DFT results

formula & symmetry & system & measured & method & remark & result \\
\hline
Ca$_2$Ga$_2$S$_5$ & P$\bar{3}$m1, no. 164 & - & - & HSE06+D3 & without LO-TO splitting & highest-frequency Γ mode without LO–TO splitting 480 1/cm \\
HKTe & P2$_1$/m, no. 11 & - & - & r2SCAN50+SOC & - & V/N 30.8 Å^3/atom \\
AgCd2GaS4 & I-42m & - & - & vdW-DF3-opt2 & - & directionally averaged hole effective mass (harmonic mean) 0.354 m0 \\
Si$_7$Sn & P3m1, no. 156 & under uniaxial strain of -2.4% in the [1$\bar{1}$00] direction, other dimensions fixed & - & r2SCAN & - & DOS near E$_F$ (about ±0.2 eV) 0.067 states/eV per atom; E(ε) − E(0) 6.258 meV per atom; uniaxial tensile stress (negative in compression) -3.876 GPa \\
NiSc$_2$Zn & Cmmm, no. 65 & - & - & vdW-DF-cx & - & calculated band-gap energy 0.00 eV \\
BeCd$_3$STe$_3$ & Cm, no. 8 & - & - & PET-OMat-S (machine-learned potential) & - & frequency of the lowest Γ-point optical mode (negative values denote imaginary frequencies) 44.54 1/cm \\
ZrTiNbAu & Cmm2 & - & - & r2SCAN & - & V/N 18.5 Å^3/atom \\
Ca$_2$Co$_3$Zn & R$\bar{3}$m, no. 166 & - & - & HSE06 & - & calculated band-gap energy 0.00 eV \\
BCo$_2$ & I4/mcm, no. 140 & - & ordered moment 0.8 μB (tetragonal CuAl2-type, for Co) & HSE06 & - & DOS near E$_F$ (about ±0.4 eV) 0.231 states/eV per atom; near-E$_F$ spin polarization -27.10 %; maximum atom-resolved spin moment 1.659 Bohr magnetons \\
NiAs-type NbS & - & ε$_{biax}$ = +1.5% in the (10$\bar{1}$0) plane & - & vdW-DF3-opt1 & - & calculated band-gap energy 0.00 eV \\
Cd$_3$S$_4$Sn & I$\bar{4}$2m, no. 121 & lattice fixed to that of Cd$_3$SnSe$_4$ & - & r2SCAN & - & average nearest-neighbor distance 2.692 Å; average distance from the S site to its 4 nearest neighbors 2.725 Å \\
W2TaMo3 & Cmm2 & - & - & r2SCAN & - & DOS near E$_F$ (about ±0.2 eV) 0.439 states/eV per atom; Drude plasma energy ħω_p averaged over directions 6.869 eV; ρ$_{0λ}$ averaged over transport directions 8.794 10⁻¹⁶ Ω m² \\
MgNiP & P$\bar{6}$m2, no. 187 & - & - & PBEsol & - & frequency of the lowest Γ-point optical mode (negative values denote imaginary frequencies) 204.3 1/cm \\
Al$_4$PtRh$_3$ & P4/mmm, no. 123 & - & - & LAK & - & V/N 13.9 Å^3/atom \\
KPbSb & P63mc & - & - & r2SCAN & without LO-TO splitting & highest-frequency Γ mode without LO–TO splitting 151 1/cm \\
CdMgS$_2$ & Pmn2$_1$, no. 31 & - & - & vdW-DF3-opt1 & - & formation enthalpy -1.14 eV atom⁻¹ \\
hexagonal PtSn & - & - & a = 4.11 Å (NiAs type), density 13.18 g/cm³ (niggliite, nickeline group) & r2SCAN & - & cell length a 4.142 Å; cell length c 5.465 Å; density 12.84 g/cm^3; average nearest-neighbor distance 2.743 Å; average distance between Sn and its 6 nearest neighbours 2.754 Å \\
CuTeY$_2$ & R3m, no. 160 & - & - & HSE06 & - & formation enthalpy -0.81 eV atom⁻¹ \\
HgPb$_3$STe$_3$ & R3m, no. 160 & - & - & LDA & - & directionally averaged hole effective mass (harmonic mean) 0.235 m0 \\
Ba$_2$CaSb$_2$Sc & P$\bar{4}$m2, no. 115 & - & - & r2SCAN+SOC & - & V/N 35.2 Å^3/atom \\
AlN$_2$Sc & P4/mmm, no. 123 & - & - & N12 & without LO-TO splitting & highest-frequency Γ mode without LO–TO splitting 628 1/cm \\
Na2HgSiSeTe3 & Cm & - & - & PBEsol & - & average distance between Na and its 4 nearest neighbours 3.101 Å \\
InKO$_8$W$_2$ & P$\bar{3}$m1, no. 164 & - & - & HLE17 & doubtful & electron effective mass m* 3.29 m0 \\
N$_3$RuW$_2$ & R32, no. 155 & - & - & PET-MAD-S 1.6 (machine-learned potential) & - & V/N 10.0 Å^3/atom \\